At the DFT-HSE06 level, a (001)-oriented surface of PtPdTe4 (platinum palladium telluride) (space group P21/c) (6.6 Å film) shows a calculated smallest direct gap of 0.817 eV.
According to DFT-PBE, a (110)-oriented surface of CsLiCrO4 (cesium lithium chromium oxide) (space group F-43m) (5.8 Å film) (remark: doubtful) has a calculated smallest direct gap of 2.958 eV.
According to HSE06@PBE, ordered CdS0.5Se0.5 (11-20) (space group P3m1) (8.6 Å film) has a calculated smallest direct gap of 2.456 eV.
At the PBEsol+D3(BJ) level, Zn4Mg2S3Te3 (010) (space group Cm) (6.2 Å film) shows a calculated smallest direct gap of 2.571 eV.
According to DFT-PBE, a (110)-oriented surface of Ca3CdO4 (calcium cadmium oxide) (space group P4/mmm) (7.1 Å film) has a calculated smallest direct gap of 2.290 eV.
At the HSE06@PBE level, zincblende AlN (110) (10.8 Å film) shows a calculated smallest direct gap of 4.065 eV. Experimentally, AlN (F-43m) has a smallest direct gap of 5.93 eV (film, spectroscopic ellipsometry).
At the DFT-PBEsol level, the (11-20) surface of Ga2PAs (space group P3m1) (3.9 Å film) shows a calculated smallest direct gap of 1.818 eV. When GaP0.5As0.5 (alloy, F-43m) is measured, the smallest direct gap is 2.04 eV (polycrystal, 1e+17 carriers per cm³, 300 K, electroreflectance).
At the DFT-HSE06 level, β-V2Zn2O7 (110) (space group C2/m) (15.1 Å film) shows a calculated smallest direct gap of 3.801 eV.